Computed values

H2 Hg1 Zr1 (R-3m, no. 166); r²SCAN; volume per atom 12.7 Å^3/atom
YTi2Ga4 (I4/mmm); r²SCAN+rVV10; volume per atom 17.5 Å^3/atom; vs measured: volume 17.65 Å³/atom (diffraction)
F1 O5 Ti2 Y1 (Pmc21, no. 26); r²SCAN; volume per atom 12.2 Å^3/atom
LaOBr (P4/nmm); r²SCAN+D4; volume per atom 21.4 Å^3/atom; vs measured: volume 21.07 Å³/atom (diffraction)
BaCdO2 (Pnma); r²SCAN; volume per atom 16.9 Å^3/atom; vs measured: volume 16.86 Å³/atom (diffraction)
Li3N (P6/mmm); DFT-LDA; volume per atom 10.3 Å^3/atom; vs measured: volume 11.36 Å³/atom (diffraction)
Cu1 K1 Sn4 Te5 (I-4, no. 82); r²SCAN; volume per atom 32.1 Å^3/atom
Sr3(BO3)P (P63/mmc); r²SCAN; volume per atom 19.1 Å^3/atom; vs measured: volume 19.02 Å³/atom (diffraction)
Rb2Ti6O13 (rubidium hexatitanate) (C2/m, no. 12); r²SCAN; volume per atom 15.5 Å^3/atom
SrO (strontium oxide) (P63/mmc, no. 194); optB86b-vdW; volume per atom 20.2 Å^3/atom; vs measured: SrO (Fm-3m): volume 14.99 Å³/atom (diffraction)
RbAlSi2O6 (C2221); GGA-PBEsol; volume per atom 15.6 Å^3/atom
HgIBr (mercury(II) bromide iodide) (Cmc21, no. 36); r²SCAN+rVV10; volume per atom 35.7 Å^3/atom
ZrRh6SiB3 (P-6m2); r²SCAN; volume per atom 12.3 Å^3/atom
Sb2 Sn1 (P-3m1, no. 164); r²SCAN; volume per atom 29.0 Å^3/atom
γ-CuI (F-43m); r²SCAN+rVV10; volume per atom 26.7 Å^3/atom; vs measured: volume 27.74 Å³/atom (diffraction)
BiCuO2 (P21/m); r²SCAN; volume per atom 16.1 Å^3/atom